At the DFT-r2SCAN level, GaAl5PAs5 [P3m1] (ε_biax = +2.4% in the (0001) plane) shows a volume of 23.3 Å³ per atom.

At the MACE-MPA-0+D3(BJ) (machine-learned potential) level, Ca2Al2Se5 [P-3m1] (ε_biax = +1.5% in the (0001) plane) shows a volume of 26.3 Å³ per atom.

At the OFR2 level, Pt6SnPb5 [R32] shows a volume of 21.6 Å³ per atom.

According to GFN1-xTB (tight binding), Pb6CdSTe6 [R3m] (ε_biax = -0.75% in the (0001) plane) has a volume of 28.9 Å³ per atom.

At the PET-OMat-S (machine-learned potential) level, Co2PtNiAl2 [P4mm] shows a volume of 12.3 Å³ per atom.

According to optB88-vdW, CoPS [Pmn21] (-2% uniaxial strain along [100]) has a volume of 13.6 Å³ per atom.

At the DFT-HSE06 level, ordered K0.5Rb0.5AlS2 [Pm] shows a volume of 31.4 Å³ per atom.

According to rigid-ion Morse (force field), rutile germania [P42/mnm] (ε_biax = +2% in the (110) plane) has a volume of 9.7 Å³ per atom. Experimentally, unstrained GeO2 (P42/mnm) has a volume of 9.20 Å³/atom (diffraction).